{"compound": "YPd5Te", "space_group": "P4/mmm", "method": "HISS", "mean density of states in a window of roughly ±0.2 eV centred on E_F [states/eV per atom]": 0.190}
{"compound": "MoRh", "space_group": "#187", "method": "HSE06 hybrid DFT", "lowest zone-center optical phonon frequency (negative if imaginary) [cm⁻¹]": 158.0}
{"compound": "Ge3Si2C", "space_group": "#156", "method": "HSE06 hybrid DFT", "remark": "without LO-TO splitting", "ω_max(Γ) [cm⁻¹]": 762}
{"compound": "InGa3N4", "space_group": "Amm2", "method": "DD-r2SCANH", "calculated E_g^dir [eV]": 2.043, "experiment": "In0.25Ga0.75N (alloy, wurtzite, P63mc): band gap 2.71 eV (film, spectroscopic ellipsometry)"}
{"compound": "BaLaV2O5", "space_group": "#123", "method": "r2SCAN meta-GGA", "mean atomic volume [Å³/atom]": 13}
{"compound": "Ca2SnO4", "space_group": "#55", "system": "+3% (001) biaxial strain", "method": "HSE06 hybrid DFT", "calculated E_gap [eV]": 4.4, "experiment": "unstrained Ca2SnO4 (Pbam): band gap 5.05 eV"}
{"compound": "Ga3PSb2", "space_group": "P3m1", "system": "+3% shear strain between [0001] and [11-20]", "method": "r2SCAN meta-GGA", "remark": "without LO-TO splitting", "ω_max(Γ) [cm⁻¹]": 345}
{"compound": "Zr2PdNi3Al2", "space_group": "P3m1", "method": "optB86b-vdW", "ΔE_f [eV atom⁻¹]": -0.7}
{"compound": "CdAs2O6", "space_group": "#162", "method": "PET-OMat-S (machine-learned potential)", "κ_l,avg (300 K) [W m⁻¹ K⁻¹]": 8.797, "lattice thermal conductivity κ_⊥ (normal to c) at 300 K [W m⁻¹ K⁻¹]": 11.03, "c-axis lattice thermal conductivity at 300 K [W m⁻¹ K⁻¹]": 4.325, "lattice thermal conductivity (κ_xx + κ_yy + κ_zz)/3 at 300 K with one isotope per element [W m⁻¹ K⁻¹]": 8.899}
{"compound": "Ca2YGa3", "space_group": "#123", "method": "HISS", "calculated E_gap [eV]": 0.0}
{"compound": "HfSnGe2O8", "space_group": "#44", "method": "r2SCAN meta-GGA", "ΔE_f [eV atom⁻¹]": -2.2}
{"compound": "AlSiTe", "space_group": "#166", "system": "applied [1-100]–[0001] shear of +4.5%", "method": "r2SCAN+rVV10", "lowest zone-center optical phonon frequency (negative if imaginary) [cm⁻¹]": 43.36, "κ_l,avg (300 K) [W m⁻¹ K⁻¹]": 20.91, "lattice thermal conductivity κ_⊥ (normal to c) at 300 K [W m⁻¹ K⁻¹]": 29.97, "c-axis lattice thermal conductivity at 300 K [W m⁻¹ K⁻¹]": 2.783, "lattice thermal conductivity (κ_xx + κ_yy + κ_zz)/3 at 300 K with one isotope per element [W m⁻¹ K⁻¹]": 23.35}
{"compound": "ordered AgBr0.75I0.25", "space_group": "#221", "method": "DFT (PBEsol)", "mean atomic volume [Å³/atom]": 24}
{"compound": "2H-SiC", "space_group": "#186", "system": "+1.6% [1-100] uniaxial strain, lateral dimensions fixed", "method": "DFT-LDA", "calculated E_gap [eV]": 2.2, "experiment": "unstrained SiC (2H, P63mc): band gap 3.3 eV"}
{"compound": "1T-NbSe2", "space_group": "#164", "system": "P = 4 GPa", "method": "DFT-LDA", "lowest zone-center optical phonon frequency (negative if imaginary) [cm⁻¹]": 161.2}
{"compound": "ordered Mg0.5Cd0.5Se", "space_group": "#59", "method": "DFT (PBEsol)", "remark": "doubtful", "orientationally averaged electronic relative permittivity ε_r,∞": 9.034, "polarization-averaged long-wavelength refractive index": 3.006}